Relaxed structures from a DFT study of Fe on Ti's site in BaTiO3 (R3m)

They can include metastable forms and reference structures, such as a clean host or a free molecule. Learned potentials proposed many of the starting structures, and made any amorphous part.

A periodic cell (Ba12FeO36Ti11, charge -2, atomic moments summing to 4 μB), relaxed in r2SCAN with forces of up to 0.16 eV/Å left:
60
Lattice="-5.6797 6.5584 -4.6628 2.8399 8.198 4.6628 5.6797 6.5584 -4.6628" pbc="T T T"
Ba -0.001 13.136 -9.29
O 1.479 12.255 -6.998
O -2.846 9.807 -6.938
Ba -0.002 9.849 -6.95
O 2.852 9.811 -6.925
O 1.454 17.248 -6.924
Ti -2.841 8.228 -5.834
Fe 0.003 13.116 -5.79
O -2.828 6.524 -4.6
O 2.826 6.536 -4.604
Ba -0.005 6.568 -4.629
O -4.247 9.037 -4.62
O -1.431 8.999 -4.591
O 1.415 9.007 -4.581
O 4.266 9.047 -4.613
Ba -2.822 11.481 -4.649
Ba 2.817 11.498 -4.63
O 4.242 13.966 -4.578
Ba -0.007 16.39 -4.637
O 2.844 16.409 -4.575
O -0.005 11.389 -4.541
O 1.471 13.987 -4.547
Ti -2.915 4.954 -3.489
Ti 2.914 4.959 -3.491
Ti 0.048 9.844 -3.502
Ti 5.633 9.792 -3.464
Ti 2.821 14.764 -3.538
Ba 0.01 3.278 -2.3
O -1.396 5.741 -2.263
O 1.396 5.746 -2.271
O 4.197 5.691 -2.343
Ba -2.856 8.188 -2.301
Ba 2.862 8.189 -2.288
O 5.683 8.293 -2.349
O 1.424 10.631 -2.268
O 4.264 10.671 -2.3
Ba 0.013 13.124 -2.311
O 2.846 13.106 -2.254
Ba 5.68 13.116 -2.315
O 1.417 15.597 -2.251
O -0.002 8.172 -2.242
O -1.45 10.662 -2.241
O -2.833 13.105 -2.231
O -1.408 15.58 -2.241
O 4.285 15.598 -2.242
Ti -0.002 6.513 -1.185
Ti -2.84 11.47 -1.212
Ti 5.679 16.396 -1.214
Ti 2.839 11.544 -1.12
O 0.002 4.966 0.034
Ba 0.005 9.833 0.016
O 1.449 12.268 0.033
O 4.235 12.269 0.03
O 1.445 7.396 0.092
O 4.219 7.408 0.119
O 2.841 9.815 0.082
O -1.391 12.299 0.067
O 7.073 12.297 0.06
Ti 2.859 8.196 1.125
O 1.398 9.03 2.426

A periodic cell (Ba12FeO36Ti11, atomic moments summing to 3.9 μB), relaxed in r2SCAN with forces of up to 0.16 eV/Å left:
60
Lattice="-5.6797 6.5584 -4.6628 2.8399 8.198 4.6628 5.6797 6.5584 -4.6628" pbc="T T T"
Ba -0.012 13.122 -9.277
Ba 0.004 9.872 -6.969
O 2.837 9.79 -6.901
O -2.821 9.857 -6.905
O 1.471 12.295 -6.93
O 0.022 14.801 -6.922
O 1.444 17.25 -6.897
O -1.223 12.406 -6.803
Fe 0.09 13.165 -5.872
Ba -0.022 6.561 -4.663
Ba -2.807 11.494 -4.655
Ba 2.834 11.481 -4.664
O 1.371 13.909 -4.658
O -2.837 6.543 -4.585
O -1.399 9.017 -4.577
O 1.406 9.003 -4.572
O 4.276 9.036 -4.587
O -4.271 9.051 -4.578
O 4.208 13.949 -4.57
O 2.82 16.356 -4.559
O 2.838 6.524 -4.55
O 0.02 11.419 -4.529
O 1.393 18.875 -4.549
Ti 0.008 9.824 -3.575
Ti 5.689 9.817 -3.563
Ti 2.87 14.775 -3.539
Ba -0.011 3.265 -2.317
Ba -2.837 8.19 -2.317
Ba 2.88 8.178 -2.311
Ba -0.007 13.12 -2.333
O 2.805 13.096 -2.259
Ba 5.677 13.107 -2.335
O 1.38 15.587 -2.267
O 4.251 15.563 -2.259
O -1.358 5.739 -2.243
O 1.442 5.743 -2.242
O 0.012 8.161 -2.23
O 1.437 10.646 -2.235
O -1.452 10.666 -2.233
O 4.221 10.684 -2.242
O -2.842 13.106 -2.219
O -1.404 15.617 -2.218
Ti 2.798 11.457 -1.251
Ti 0.018 6.541 -1.238
Ti -2.843 11.485 -1.242
Ti -0.006 16.397 -1.238
Ti 5.679 16.395 -1.224
Ba -0.007 9.837 0.007
Ba 5.665 9.817 0.004
O 0.004 4.905 0.09
O 1.434 7.393 0.1
O 4.216 7.425 0.138
O 2.821 9.833 0.099
O -1.4 12.304 0.09
O 1.395 12.309 0.086
O 4.275 12.314 0.076
Ti 2.832 8.203 1.094
Ti -0.028 13.132 1.095
Ti 5.609 13.067 1.062
O 1.377 9.024 2.436

A periodic cell (Ba12FeO36Ti11, charge +2, atomic moments summing to 3.7 μB), relaxed in r2SCAN with forces of up to 0.18 eV/Å left:
60
Lattice="-5.6797 6.5584 -4.6628 2.8399 8.198 4.6628 5.6797 6.5584 -4.6628" pbc="T T T"
Ba 0.006 13.111 -9.304
Ba 0.007 9.835 -6.969
O 2.845 9.841 -6.901
O -2.833 9.851 -6.902
O 1.436 17.227 -6.895
O -1.3 12.386 -6.817
O 1.304 12.389 -6.817
O 0.003 14.667 -6.822
Fe 0.003 13.093 -5.817
Ba 2.812 11.477 -4.659
O -0.003 11.622 -4.662
O -2.839 6.542 -4.551
O 2.841 6.544 -4.557
O 4.295 9.035 -4.556
O -1.39 9.064 -4.573
O 1.384 9.061 -4.573
Ba -2.82 11.476 -4.642
O -1.417 13.959 -4.582
O 1.42 13.959 -4.58
O 4.233 13.956 -4.587
Ba 0.002 16.389 -4.635
O 2.837 16.374 -4.578
O 1.395 18.887 -4.553
Ti 5.686 9.867 -3.596
Ti 2.852 14.754 -3.572
Ti -0.007 9.695 -3.474
Ba -2.859 8.187 -2.314
O 0 8.214 -2.284
Ba 2.866 8.173 -2.311
O -1.434 10.692 -2.255
O 1.435 10.672 -2.269
O 4.246 10.658 -2.257
Ba -0.004 13.126 -2.314
O 2.841 13.082 -2.256
Ba 5.692 13.123 -2.331
O -1.395 5.756 -2.237
O 1.397 5.764 -2.241
O -2.835 13.096 -2.242
O -1.39 15.596 -2.234
O 1.396 15.599 -2.239
O 4.286 15.589 -2.239
Ti 2.839 11.44 -1.283
Ti 0.002 6.492 -1.217
Ti -2.837 11.469 -1.239
Ti 0.003 16.378 -1.242
Ti 5.681 16.384 -1.232
Ba -0.011 9.822 0.015
Ba 2.834 14.749 -0.011
O 1.389 2.482 0.108
O -0.001 4.916 0.065
O 1.449 7.394 0.084
O 2.842 9.812 0.075
O -1.392 12.321 0.115
O 1.405 12.302 0.077
O 4.279 12.309 0.071
Ti 2.834 8.189 1.094
Ti 0.06 13.062 1.051
Ti 5.625 13.058 1.053
Ba 2.852 11.444 2.339
O 1.395 9.043 2.417

A periodic cell (Ba12FeO36Ti11, charge +4), relaxed in r2SCAN with forces of up to 0.17 eV/Å left:
60
Lattice="-5.6797 6.5584 -4.6628 2.8399 8.198 4.6628 5.6797 6.5584 -4.6628" pbc="T T T"
Ba 0.005 13.118 -9.279
O -2.828 9.828 -6.896
O 2.838 9.829 -6.888
Ba 0.004 9.893 -6.941
O -0.008 14.743 -6.925
O 1.415 17.237 -6.917
O -1.256 12.409 -6.785
O 1.245 12.422 -6.797
Fe -0.001 13.361 -5.946
Ti 2.839 8.343 -5.705
O 1.238 13.875 -4.757
Ba -2.803 11.512 -4.656
O -1.252 13.857 -4.747
Ba -0.001 6.583 -4.646
O -1.407 9.004 -4.557
O 1.447 8.984 -4.593
O 4.248 9.038 -4.606
Ba 2.793 11.55 -4.65
O 4.202 13.958 -4.564
O 2.791 16.342 -4.567
Ba -0.001 16.401 -4.623
O -2.859 6.518 -4.529
O 2.868 6.529 -4.54
O 0.009 11.373 -4.512
O 1.397 18.879 -4.546
Ti 5.729 9.986 -3.583
Ti -0.058 9.854 -3.516
Ti 2.996 14.85 -3.404
Ba 0.002 13.127 -2.35
Ba 0.022 3.272 -2.304
Ba -2.829 8.209 -2.296
Ba 2.83 8.193 -2.269
O 4.248 10.666 -2.274
O 2.814 13.087 -2.266
Ba 5.686 13.133 -2.295
O 4.245 15.573 -2.278
O -1.408 5.742 -2.246
O 1.41 5.746 -2.249
O 0.006 8.162 -2.224
O 1.454 10.635 -2.229
O -1.446 10.654 -2.224
O -2.814 13.086 -2.241
O -1.39 15.567 -2.236
O 1.384 15.577 -2.244
Ti 2.842 11.456 -1.285
Ti 0.002 6.576 -1.248
Ti -2.832 11.486 -1.207
Ti 0.016 16.396 -1.22
Ba -0.002 9.844 0.023
O 1.374 2.498 0.103
O -0.005 4.93 0.073
O 1.474 7.388 0.111
O 2.888 9.769 0.096
O -1.402 12.302 0.114
O 1.413 12.297 0.073
O 4.277 12.308 0.071
Ti 0.089 13.058 1.056
Ti 5.594 13.078 1.07
Ti 2.695 8.285 1.262
O 1.439 9.01 2.39

A periodic cell (Ba12FeO36Ti11, charge +4, atomic moments summing to 3.7 μB), relaxed in r2SCAN with forces of up to 0.20 eV/Å left:
60
Lattice="-5.6797 6.5584 -4.6628 2.8399 8.198 4.6628 5.6797 6.5584 -4.6628" pbc="T T T"
Ba 0.02 13.109 -9.271
Ba 0.02 9.874 -6.961
O 2.852 9.801 -6.897
O -2.816 9.871 -6.924
O 1.423 17.201 -6.915
O -1.238 12.43 -6.751
O 1.359 12.384 -6.805
O -0.003 14.633 -6.819
Fe 0.094 13.118 -5.756
Ba 2.825 11.473 -4.66
O 0 11.605 -4.671
O 2.861 6.517 -4.562
O -2.822 6.55 -4.568
O 1.405 9.018 -4.59
O 4.308 9.028 -4.569
O -1.376 9.058 -4.577
Ba -2.804 11.485 -4.628
O 1.345 13.919 -4.632
O 4.2 13.973 -4.582
O 2.808 16.375 -4.566
O -1.411 13.965 -4.544
Ti 5.682 9.895 -3.608
Ti 0.021 9.679 -3.474
Ti 2.927 14.791 -3.498
O 1.423 5.758 -2.259
Ba -2.861 8.183 -2.315
O 0.01 8.207 -2.285
Ba 2.881 8.188 -2.306
O 1.42 10.673 -2.296
O 4.231 10.67 -2.273
Ba -0.026 13.115 -2.316
O 2.809 13.101 -2.273
Ba 5.681 13.106 -2.328
O 1.374 15.61 -2.254
O 4.254 15.571 -2.272
O -1.376 5.759 -2.24
O -1.454 10.678 -2.241
O -2.872 13.079 -2.215
O -1.391 15.603 -2.233
Ti 2.819 11.446 -1.299
Ti 0.01 6.49 -1.241
Ti -2.844 11.449 -1.242
Ti 0.007 16.387 -1.208
Ti 5.686 16.409 -1.225
Ba -0.008 9.844 0.001
Ba 5.666 9.823 0.002
Ba 2.829 14.741 -0.013
O 1.405 2.485 0.069
O 0.012 4.917 0.058
O 1.459 7.391 0.079
O 2.815 9.814 0.073
O -1.387 12.327 0.125
O 1.393 12.307 0.069
O 4.262 12.307 0.066
O 7.067 12.328 0.119
Ti 0.055 13.084 1.046
Ti 2.781 8.221 1.106
Ti 5.561 13.05 1.075
Ba 2.832 11.446 2.329
O 1.395 9.018 2.411

A periodic cell (Ba12FeO36Ti11, charge -3, atomic moments summing to 3.1 μB), relaxed in r2SCAN with forces of up to 0.12 eV/Å left:
60
Lattice="-5.6797 6.5584 -4.6628 2.8399 8.198 4.6628 5.6797 6.5584 -4.6628" pbc="T T T"
Ba 0.004 13.129 -9.292
O 1.497 12.256 -7.007
O -2.839 9.812 -6.941
O 2.853 9.821 -6.938
Ba 0.01 9.857 -6.948
O 1.439 17.225 -6.942
Ti -2.837 8.221 -5.811
Fe 0.002 13.123 -5.791
O -2.828 6.537 -4.617
O 2.831 6.54 -4.606
Ba 0 6.566 -4.623
O -4.247 9.029 -4.617
O -1.432 9.014 -4.602
O 1.415 9.018 -4.589
O 4.263 9.036 -4.609
O -0.001 11.413 -4.559
Ba -2.837 11.494 -4.638
Ba 2.84 11.489 -4.626
O 4.258 13.958 -4.591
Ba -0.009 16.381 -4.63
O 2.84 16.405 -4.593
O 1.4 18.846 -4.617
O 1.486 13.978 -4.549
Ti -2.897 4.948 -3.467
Ti 2.901 4.947 -3.475
Ti 5.656 9.808 -3.451
Ti 0.031 9.855 -3.488
Ti 2.816 14.761 -3.507
Ba 0.007 3.283 -2.297
O -1.395 5.743 -2.272
O 1.395 5.744 -2.273
O 4.186 5.696 -2.347
Ba -2.841 8.183 -2.289
O -0.003 8.18 -2.26
Ba 2.841 8.199 -2.287
O 5.68 8.262 -2.342
O 1.418 10.644 -2.279
O -1.441 10.657 -2.267
O 4.263 10.66 -2.293
Ba 0.008 13.127 -2.299
O 2.847 13.107 -2.265
Ba 5.681 13.12 -2.31
O -1.422 15.582 -2.257
O 1.427 15.596 -2.263
O -2.843 13.107 -2.247
O 4.284 15.603 -2.244
Ti 0.004 6.536 -1.159
Ti -2.835 11.474 -1.171
Ti 5.686 16.393 -1.186
Ti 2.839 11.527 -1.113
O 0 4.948 0.036
Ba 0.004 9.832 0.03
O -1.404 12.294 0.042
O 1.45 12.273 0.024
O 4.233 12.268 0.024
O 1.419 7.392 0.072
O 4.196 7.408 0.117
O 2.833 9.82 0.07
Ti 2.873 8.194 1.154
O 1.393 9.031 2.426

A periodic cell (Ba12FeO36Ti11, charge -1, atomic moments summing to 4.9 μB), relaxed in r2SCAN with forces of up to 0.11 eV/Å left:
60
Lattice="-5.6797 6.5584 -4.6628 2.8399 8.198 4.6628 5.6797 6.5584 -4.6628" pbc="T T T"
Ba 0.005 13.131 -9.292
Ba -0.008 9.854 -6.956
O 1.468 12.267 -6.965
O -2.849 9.812 -6.922
O 2.854 9.806 -6.911
O 1.454 17.241 -6.908
Fe 0.001 13.097 -5.808
O -2.824 6.521 -4.585
O 2.83 6.534 -4.584
Ba -0.003 6.566 -4.631
O -4.262 9.034 -4.602
O -1.407 9.022 -4.586
O 1.406 9.025 -4.583
O 4.28 9.033 -4.59
O 0 11.439 -4.576
Ba -2.83 11.468 -4.646
Ba 2.838 11.482 -4.626
O 1.455 13.963 -4.572
O 4.236 13.967 -4.574
Ba -0.004 16.395 -4.649
O 2.843 16.391 -4.568
Ti 2.828 14.775 -3.557
Ti -2.906 4.952 -3.517
Ti 2.91 4.961 -3.516
Ti 0.043 9.82 -3.508
Ti 5.631 9.788 -3.485
Ba 0 3.285 -2.308
O 4.22 5.718 -2.305
O 1.394 5.755 -2.256
Ba -2.848 8.195 -2.317
O -0.002 8.191 -2.254
Ba 2.843 8.204 -2.297
O 5.686 8.238 -2.305
O 1.426 10.654 -2.272
O 4.265 10.658 -2.285
Ba 0.004 13.12 -2.319
O 2.843 13.096 -2.253
Ba 5.675 13.112 -2.316
O -1.386 5.752 -2.249
O -1.449 10.675 -2.242
O -2.835 13.1 -2.229
O -1.396 15.588 -2.24
O 1.408 15.591 -2.248
O 4.285 15.594 -2.239
Ti -0.003 6.502 -1.192
Ti -2.839 11.476 -1.233
Ti -0.005 16.426 -1.202
Ti 5.678 16.399 -1.234
Ti 2.842 11.55 -1.143
Ba 0.011 9.839 0.003
O 1.436 12.277 0.045
O 4.243 12.279 0.044
O 0.007 4.94 0.058
O 1.443 7.396 0.094
O 4.225 7.397 0.097
O 2.843 9.804 0.091
O -1.39 12.301 0.083
O 7.068 12.307 0.077
Ti 2.842 8.199 1.11
O 1.4 9.028 2.429

A periodic cell (Ba12FeO36Ti11, charge +1, atomic moments summing to 2.8 μB), relaxed in r2SCAN with forces of up to 0.14 eV/Å left:
60
Lattice="-5.6797 6.5584 -4.6628 2.8399 8.198 4.6628 5.6797 6.5584 -4.6628" pbc="T T T"
Ba -0.004 13.114 -9.28
Ba 0 9.864 -6.981
O -2.839 9.839 -6.901
O 2.838 9.827 -6.896
O 1.425 17.225 -6.903
O -1.292 12.37 -6.792
O 1.318 12.362 -6.812
O 0.005 14.633 -6.801
Fe 0.037 13.133 -5.836
Ba 0 6.575 -4.675
Ba -2.814 11.49 -4.664
Ba 2.819 11.503 -4.664
O -2.842 6.536 -4.552
O 2.835 6.538 -4.564
O -1.398 9.04 -4.572
O 1.391 9.037 -4.581
O 4.276 9.028 -4.576
O 0.002 11.477 -4.56
O 1.364 13.904 -4.611
O 4.223 13.948 -4.58
O -1.432 13.952 -4.556
Ba 0.009 16.373 -4.645
O 2.825 16.359 -4.57
O 1.393 18.88 -4.553
Ti -0.002 9.835 -3.588
Ti 5.692 9.91 -3.608
Ti 2.897 14.789 -3.536
Ba -2.85 8.197 -2.311
Ba 2.871 8.169 -2.32
O 4.255 10.647 -2.258
Ba 0.005 13.123 -2.332
Ba 5.694 13.133 -2.325
O 4.249 15.568 -2.275
O -1.398 5.745 -2.245
O 1.407 5.754 -2.25
O 0.006 8.179 -2.248
O -1.448 10.683 -2.235
O 1.452 10.655 -2.246
O -2.844 13.097 -2.23
O 2.841 13.074 -2.248
O -1.399 15.596 -2.225
O 1.384 15.586 -2.246
Ti 0.008 6.581 -1.275
Ti 2.844 11.439 -1.28
Ti -2.838 11.48 -1.247
Ti -0.003 16.391 -1.24
Ti 5.706 16.411 -1.215
Ba -0.001 9.832 0.004
O 1.385 2.476 0.108
O 0 4.896 0.081
O 1.443 7.392 0.091
O 2.842 9.818 0.089
O -1.393 12.316 0.113
O 1.403 12.307 0.08
O 4.285 12.31 0.074
Ti 2.844 8.194 1.087
Ti 0.057 13.087 1.051
Ti 5.629 13.072 1.057
Ba 2.854 11.459 2.332
O 1.379 9.048 2.422

A periodic cell (Ba12FeO36Ti11, charge +3, atomic moments summing to 0.9 μB), relaxed in r2SCAN with forces of up to 0.18 eV/Å left:
60
Lattice="-5.6797 6.5584 -4.6628 2.8399 8.198 4.6628 5.6797 6.5584 -4.6628" pbc="T T T"
O 2.826 9.837 -6.9
O -2.825 9.859 -6.895
O -0.772 12.286 -6.893
O 0.713 12.278 -6.902
O 1.419 17.225 -6.934
O -0.009 14.737 -6.687
Ti 2.848 8.32 -5.736
Fe -0.007 13.383 -5.568
Ba -0.012 6.587 -4.67
Ba -2.822 11.501 -4.654
Ba 2.812 11.513 -4.655
O 2.859 6.522 -4.551
O -1.398 9.045 -4.563
O 1.436 9.009 -4.621
O 4.239 9.005 -4.609
O -1.379 13.899 -4.605
O 1.375 13.892 -4.625
O 4.232 13.932 -4.593
O 2.813 16.33 -4.571
Ba 0.008 16.435 -4.599
O 1.39 18.865 -4.566
O -2.872 6.5 -4.506
O -0.001 11.497 -4.477
Ti 5.739 9.958 -3.55
Ti -0.056 9.899 -3.544
Ti 2.988 14.803 -3.466
Ba 0.019 3.279 -2.304
O 1.451 5.753 -2.256
Ba -2.845 8.203 -2.308
O 0.007 8.151 -2.257
Ba 2.849 8.193 -2.299
O 1.455 10.62 -2.254
O 4.242 10.653 -2.291
Ba -0.001 13.142 -2.292
O 2.823 13.067 -2.281
Ba 5.7 13.135 -2.332
O 4.248 15.532 -2.293
Ba 2.834 17.919 -2.31
O -1.438 5.732 -2.244
O -1.451 10.642 -2.242
O -2.822 13.076 -2.235
O -1.39 15.601 -2.245
O 1.369 15.572 -2.227
Ti -0.002 6.581 -1.273
Ti 2.838 11.442 -1.309
Ti -2.83 11.502 -1.211
Ti -0.007 16.409 -1.237
Ba -0.015 9.828 -0.004
O 1.427 12.282 0.045
O 4.258 12.298 0.039
O 1.374 2.468 0.123
O 0.001 4.886 0.075
O 1.462 7.39 0.08
O 2.861 9.8 0.076
O -1.397 12.285 0.095
Ti 0.109 13.025 1.007
Ti 5.572 13.048 1.003
Ti 2.702 8.297 1.183
O 1.429 9.023 2.356
Ba 2.84 8.234 4.621

A periodic cell (Ba12FeO36Ti11, charge +3, atomic moments summing to 4.5 μB), relaxed in r2SCAN with forces of up to 0.24 eV/Å left:
60
Lattice="-5.6797 6.5584 -4.6628 2.8399 8.198 4.6628 5.6797 6.5584 -4.6628" pbc="T T T"
Ba 0.002 13.106 -9.291
Ba -0.008 9.85 -6.971
O 2.839 9.842 -6.9
O -2.838 9.85 -6.908
O 1.441 17.229 -6.899
O -1.306 12.397 -6.802
O 1.282 12.406 -6.79
O 0.006 14.656 -6.816
Fe -0.023 13.108 -5.794
Ba 2.833 11.477 -4.659
O 0.004 11.634 -4.666
O 2.841 6.547 -4.566
O 4.294 9.032 -4.561
O -1.386 9.063 -4.568
O 1.383 9.069 -4.581
Ba -2.828 11.468 -4.648
O -1.395 13.947 -4.601
O 1.407 13.955 -4.585
O 4.231 13.96 -4.586
Ba 0.011 16.39 -4.639
O 2.837 16.372 -4.585
O -2.842 6.533 -4.543
Ti 5.682 9.873 -3.596
Ti 2.864 14.753 -3.557
Ti -0.004 9.693 -3.468
Ba -2.848 8.189 -2.314
O 0.002 8.213 -2.284
Ba 2.848 8.172 -2.319
O 4.251 10.648 -2.257
O -1.428 10.695 -2.26
O 1.441 10.676 -2.269
O -2.829 13.102 -2.258
Ba -0.003 13.128 -2.315
O 2.84 13.08 -2.265
Ba 5.685 13.122 -2.326
O -1.397 5.756 -2.239
O 1.397 5.763 -2.242
O -1.393 15.594 -2.233
O 1.395 15.601 -2.235
O 4.28 15.592 -2.25
Ti 2.844 11.436 -1.282
Ti 0.001 6.487 -1.224
Ti -2.836 11.472 -1.238
Ti 0.002 16.377 -1.234
Ti 5.68 16.388 -1.228
Ba -0.006 9.821 0.013
Ba 2.844 14.745 -0.01
O 1.384 2.479 0.116
O 0.001 4.914 0.065
O 1.455 7.391 0.087
O 2.856 9.796 0.07
O -1.39 12.315 0.114
O 1.408 12.297 0.071
O 4.281 12.306 0.068
O 7.077 12.33 0.1
Ti 5.623 13.059 1.049
Ti 2.807 8.199 1.116
Ti 0.072 13.052 1.053
Ba 2.848 11.45 2.333
O 1.401 9.039 2.407

A periodic cell (Ba12FeO36Ti11, charge +4), relaxed in r2SCAN with forces of up to 0.22 eV/Å left:
60
Lattice="-5.6797 6.5584 -4.6628 2.8399 8.198 4.6628 5.6797 6.5584 -4.6628" pbc="T T T"
Ba -0.05 9.874 -6.968
O 1.461 12.25 -7.03
O -2.835 9.813 -6.942
O 2.853 9.801 -6.926
O -1.35 12.364 -6.857
O 1.447 17.202 -6.947
O 0.116 14.496 -6.764
Ti -2.968 8.241 -5.834
Ti 2.705 8.277 -5.82
Fe -0.216 13.125 -5.785
O 0.105 11.74 -4.811
Ba -0.068 6.56 -4.661
Ba 2.78 11.527 -4.667
O -1.36 13.864 -4.72
O -2.833 6.537 -4.623
O 2.84 6.513 -4.577
Ba 5.618 6.566 -4.617
O -4.235 9 -4.618
O 1.439 9.043 -4.628
O 4.319 9.016 -4.567
O -1.362 9.075 -4.614
O 1.437 13.978 -4.567
O 2.843 16.382 -4.611
O 1.434 18.833 -4.638
Ti 5.6 9.983 -3.57
Ti -2.971 4.97 -3.519
Ti 2.712 14.825 -3.493
Ti -0.077 9.703 -3.369
O -1.353 10.655 -2.37
Ba -0.055 3.289 -2.333
O 1.46 5.711 -2.311
O -1.364 5.758 -2.273
Ba -2.887 8.178 -2.28
O 0.021 8.198 -2.302
Ba 2.822 8.197 -2.302
O 4.324 10.59 -2.316
O 1.439 10.657 -2.329
O -2.84 13.097 -2.28
Ba -0.054 13.136 -2.318
O 2.851 13.068 -2.283
Ba 5.614 13.146 -2.301
O -1.412 15.575 -2.275
O 1.442 15.568 -2.307
O 4.269 15.605 -2.253
Ti -2.968 11.533 -1.151
Ti 2.709 11.525 -1.204
Ti -0.117 6.566 -1.142
O 0.007 4.918 0.033
Ba 2.812 4.925 0.029
O -1.368 7.361 0
Ba 5.613 9.831 0.029
Ba -0.073 9.865 0.034
O -1.406 12.297 0.036
O 1.438 12.252 -0.018
O 4.257 12.289 0.044
O 1.454 7.383 0.067
O 2.837 9.771 0.057
Ti 5.488 13.119 1.118
Ti 2.652 8.277 1.231
O 1.413 9.004 2.367

A periodic cell (Ba12FeO36Ti11, charge +3, atomic moments summing to 4.5 μB), relaxed in r2SCAN with forces of up to 0.14 eV/Å left:
60
Lattice="-5.6797 6.5584 -4.6628 2.8399 8.198 4.6628 5.6797 6.5584 -4.6628" pbc="T T T"
Ba 0.019 13.123 -9.278
O -2.85 9.792 -6.916
O 2.836 9.814 -6.906
Ba 0.012 9.852 -6.949
O 1.291 12.349 -6.87
O -0.015 14.63 -6.884
O 1.408 17.194 -6.942
Fe 0.057 13.142 -5.755
Ti 2.854 8.322 -5.705
O -0.015 11.607 -4.74
O -1.31 13.853 -4.727
O 1.317 13.874 -4.713
O -2.844 6.517 -4.553
Ba 0.024 6.547 -4.63
O 2.826 6.52 -4.606
O -1.405 9.024 -4.603
O 1.422 9.015 -4.624
O 4.234 8.996 -4.614
Ba -2.808 11.473 -4.647
Ba 2.833 11.509 -4.615
O 4.228 13.948 -4.578
Ba 0.034 16.371 -4.623
O 2.835 16.357 -4.594
O 1.404 18.841 -4.61
Ti 2.95 4.948 -3.508
Ti 5.774 9.903 -3.517
Ti 0.004 9.727 -3.355
Ti 3.005 14.822 -3.439
Ba 0.038 3.271 -2.299
O 4.21 5.7 -2.334
Ba -2.84 8.175 -2.276
O -0.004 8.205 -2.284
Ba 2.862 8.168 -2.272
O 1.381 10.626 -2.322
O 4.243 10.628 -2.269
O -1.421 10.653 -2.289
O -2.808 13.061 -2.262
Ba 0.04 13.108 -2.323
O 2.834 13.076 -2.268
Ba 5.712 13.122 -2.289
O -1.392 15.548 -2.264
O 1.401 15.566 -2.254
O 4.246 15.554 -2.301
O -1.41 5.741 -2.241
O 1.364 5.747 -2.245
Ti 0.024 6.474 -1.178
Ti -2.797 11.494 -1.178
Ti 2.957 11.488 -1.196
Ti 0.069 16.383 -1.212
Ba 0.017 9.841 0.036
O 4.224 12.253 0.019
O 1.364 2.462 0.111
O -0.007 4.902 0.072
O 1.455 7.37 0.077
O 2.86 9.77 0.071
O -1.411 12.288 0.071
O 1.392 12.289 0.084
Ti 0.078 13.079 1.083
Ti 2.735 8.264 1.238
O 1.456 8.996 2.366

A periodic cell (Ba12FeO36Ti11, charge +3, atomic moments summing to 4.6 μB), relaxed in r2SCAN with forces of up to 0.13 eV/Å left:
60
Lattice="-5.6797 6.5584 -4.6628 2.8399 8.198 4.6628 5.6797 6.5584 -4.6628" pbc="T T T"
Ba -0.027 9.864 -6.965
O -2.851 9.841 -6.902
O 2.825 9.813 -6.88
O 0.007 14.678 -6.858
O 1.431 17.247 -6.911
O -1.293 12.383 -6.833
O 1.31 12.375 -6.839
Ti 2.772 8.306 -5.765
Fe -0.004 13.137 -5.781
Ba -0.021 6.556 -4.655
O 0.008 11.597 -4.671
O -1.294 13.886 -4.695
O 1.348 13.913 -4.66
O 2.833 6.541 -4.561
Ba 5.662 6.572 -4.628
O 1.42 9.03 -4.61
O 4.263 9.033 -4.586
O -1.379 9.058 -4.57
Ba -2.822 11.484 -4.644
Ba 2.807 11.508 -4.634
O 4.206 13.967 -4.582
O 2.829 16.372 -4.572
O -2.853 6.546 -4.549
Ti 5.68 9.885 -3.58
Ti 2.934 14.836 -3.489
Ti -0.072 9.734 -3.409
Ba -0.018 3.283 -2.326
Ba -2.881 8.207 -2.299
O -0.004 8.232 -2.281
Ba 2.855 8.19 -2.287
O -1.415 10.678 -2.273
O 1.431 10.67 -2.272
O 4.238 10.665 -2.26
Ba -0.005 13.132 -2.308
Ba 5.662 13.139 -2.313
O -1.398 15.584 -2.254
O 1.378 15.593 -2.259
O 4.24 15.579 -2.27
O -1.407 5.773 -2.225
O 1.39 5.772 -2.238
O -2.821 13.092 -2.249
O 2.82 13.084 -2.248
Ti 2.828 11.46 -1.278
Ti -0.015 16.398 -1.256
Ti -0.006 6.497 -1.206
Ti -2.875 11.517 -1.221
Ba 5.673 9.845 0.015
Ba -0.014 9.859 0.031
O 1.367 2.494 0.098
O -0.011 4.922 0.074
O 1.461 7.39 0.084
O 2.853 9.801 0.082
O -1.409 12.328 0.113
O 1.378 12.313 0.089
O 4.277 12.318 0.078
O 7.077 12.324 0.093
Ti 0.027 13.111 1.06
Ti 5.612 13.091 1.058
Ti 2.687 8.287 1.21
O 1.432 9.011 2.371
